First-principles data

monoclinic Cu2Ta4O11 [C2/c]
functional: r2SCAN+U, harmonic
lowest optical phonon at Γ (negative if imaginary) by r2SCAN+U: 36 cm⁻¹
highest phonon at Γ without the LO shift by r2SCAN+U: 906 cm⁻¹
lowest phonon among the waves that double the cell (negative if imaginary) by r2SCAN+U: 13 cm⁻¹
most imaginary phonon (negative, or 0 if there is none) by r2SCAN+U: -12 cm⁻¹
top of the phonon spectrum by r2SCAN+U: 906 cm⁻¹

triclinic Li4MoO5 [P-1]
functional: r2SCAN+U, harmonic
lowest optical phonon at Γ (negative if imaginary) by r2SCAN+U: 78 cm⁻¹
highest phonon at Γ without the LO shift by r2SCAN+U: 822 cm⁻¹
lowest phonon among the waves that double the cell (negative if imaginary) by r2SCAN+U: 50 cm⁻¹
most imaginary phonon (negative, or 0 if there is none) by r2SCAN+U: 0 cm⁻¹
top of the phonon spectrum by r2SCAN+U: 860 cm⁻¹
mean phonon frequency by r2SCAN+U: 390 cm⁻¹

monoclinic Ni(BrO3)2 [P2_1]
functional: harmonic phonons (r2SCAN+U, with PBEsol+U's Born charges)
lowest optical phonon at Γ (negative if imaginary) by r2SCAN+U: 47 cm⁻¹
highest phonon at Γ without the LO shift by r2SCAN+U: 844 cm⁻¹
lowest phonon among the waves that double the cell (negative if imaginary) by r2SCAN+U: 36 cm⁻¹
most imaginary phonon (negative, or 0 if there is none) by r2SCAN+U: 0 cm⁻¹
top of the phonon spectrum by r2SCAN+U: 855 cm⁻¹
mean phonon frequency by r2SCAN+U: 356 cm⁻¹

monoclinic Pr8Ni4O17 [C2], element: O
functional: r2SCAN+U, harmonic
lowest optical phonon at Γ (negative if imaginary) by r2SCAN+U: 41 cm⁻¹
highest phonon at Γ without the LO shift by r2SCAN+U: 647 cm⁻¹
lowest phonon among the waves that double the cell (negative if imaginary) by r2SCAN+U: 35 cm⁻¹
most imaginary phonon (negative, or 0 if there is none) by r2SCAN+U: 0 cm⁻¹
top of the phonon spectrum by r2SCAN+U: 660 cm⁻¹
mean phonon frequency by r2SCAN+U: 293 cm⁻¹

hexagonal WCl3 [P6_3/mcm]
functional: harmonic phonons (r2SCAN+U+rVV10, with PBEsol+U's Born charges)
lowest optical phonon at Γ (negative if imaginary) by r2SCAN+U: 79 cm⁻¹
highest phonon at Γ without the LO shift by r2SCAN+U: 323 cm⁻¹
lowest phonon among the waves that double the cell (negative if imaginary) by r2SCAN+U: 9 cm⁻¹
most imaginary phonon (negative, or 0 if there is none) by r2SCAN+U: 0 cm⁻¹
top of the phonon spectrum by r2SCAN+U: 331 cm⁻¹
mean phonon frequency by r2SCAN+U: 185 cm⁻¹

rhombohedral CrMoF6 [R-3]
functional: harmonic phonons (r2SCAN+U, with PBEsol+U's Born charges)
lowest optical phonon at Γ (negative if imaginary) by r2SCAN+U: 140 cm⁻¹
mean phonon frequency by r2SCAN+U: 313 cm⁻¹
zero-point energy by r2SCAN+U: 58.2 meV per atom
top of the phonon spectrum by r2SCAN+U: 673 cm⁻¹

magnesiochromite (MgCr2O4)
functional: harmonic phonons (r2SCAN+U, with PBEsol+U's Born charges)
lowest optical phonon at Γ (negative if imaginary) by r2SCAN+U: 209 cm⁻¹
highest phonon at Γ without the LO shift by r2SCAN+U: 682 cm⁻¹
lowest phonon among the waves that double the cell (negative if imaginary) by r2SCAN+U: 116 cm⁻¹
most imaginary phonon (negative, or 0 if there is none) by r2SCAN+U: 0 cm⁻¹
top of the phonon spectrum by r2SCAN+U: 716 cm⁻¹
mean phonon frequency by r2SCAN+U: 423 cm⁻¹
measured: highest zone-centre phonon = 684 cm⁻¹ (single crystal, Raman)

tetragonal CrF2 [P4_2/mnm]
functional: harmonic phonons (r2SCAN+U, with PBEsol+U's Born charges)
lowest optical phonon at Γ (negative if imaginary) by r2SCAN+U: 27 cm⁻¹
highest phonon at Γ without the LO shift by r2SCAN+U: 455 cm⁻¹
lowest phonon among the waves that double the cell (negative if imaginary) by r2SCAN+U: 34 cm⁻¹
most imaginary phonon (negative, or 0 if there is none) by r2SCAN+U: 0 cm⁻¹
top of the phonon spectrum by r2SCAN+U: 572 cm⁻¹
mean phonon frequency by r2SCAN+U: 261 cm⁻¹